Computed values

Measurements on unstrained InP (F-43m) find a volume of 25.03 Å³/atom (diffraction). Calculations on wurtzite InP (P63mc) (+3.6% uniaxial strain along [0001]) with GGA-PBEsol yield a V/N of 25.9 Å³ per atom.

Calculations on Na2Si2Se5 (Cmcm) (-1.5% biaxial strain in the (100) plane) with PET-OMat-S+D3(BJ) (machine-learned potential) yield a V/N of 25.3 Å³ per atom.

With GGA-PBEsol, we obtain for NdGa3 (Pm-3m) a V/N of 19.3 Å³ per atom.

Calculations on CoP2O6 (C2/c) with GGA-PBEsol yield a V/N of 11.2 Å³ per atom.

Calculations on WC-type MoC (ε_[0001] = +0.5%, uniaxial) with MACE-MPA-0 (machine-learned potential) yield a V/N of 10.3 Å³ per atom.

With GGA-PBEsol, we obtain for MnFe3Ni12 (P4/mmm) ((001) in-plane biaxial strain of -0.8%) a V/N of 10.6 Å³ per atom.

Calculations on IrPtSi2 (Pmm2) with GGA-PBEsol yield a V/N of 14.0 Å³ per atom.

Calculations on CsNa2FeO3 (Pmmn) with PBE+U yield a V/N of 18.4 Å³ per atom.

With GGA-PBE, we obtain for NaScSTe (P21/m) (56% unlike-species pairs, Pm ordering) a V/N of 24.8 Å³ per atom.

With MACE-MPA-0 (machine-learned potential), we obtain for SiAs2O7 (P63/m) a V/N of 13.6 Å³ per atom.

When unstrained TiO2 (Pbca) is measured, the volume is 10.72 Å³/atom (diffraction). Calculations on brookite (TiO2) ((001) in-plane biaxial strain of +2.4%) with GGA-PBEsol yield a V/N of 10.9 Å³ per atom.

Calculations on In2O2Te (I4/mmm) with r²SCAN yield a V/N of 17.7 Å³ per atom.

As measured, unstrained MnRh (Pm-3m) has a volume of 14.10 Å³/atom (diffraction). With r²SCAN, we obtain for B2 MnRh ((001) in-plane biaxial strain of +2%) a V/N of 14.3 Å³ per atom.

Calculations on Cd5SSe2Te2 (R3m) with SevenNet-0 (machine-learned potential) yield a V/N of 31.6 Å³ per atom.

Calculations on Nb3W3C2N4 (Cm) ((001) in-plane biaxial strain of +1.5%) with GGA-PBE yield a V/N of 10.8 Å³ per atom.

Calculations on ZrNb2TaSi8 (C222) (+2.4% biaxial strain in the (001) plane) with GGA-PBE yield a V/N of 15.7 Å³ per atom.